Simulation summary

When ZnAu2SiSe4 [I-4] is calculated with PET-OMat-S (machine-learned potential), the cell volume per atom is 24.6 A^3/atom.

When CdCl2 [P-3m1] is calculated with DFT-LDA, the cell volume per atom is 22.2 A^3/atom. Measurements on CdCl2 (R-3m) find a volume of 24.94 Å³/atom (diffraction).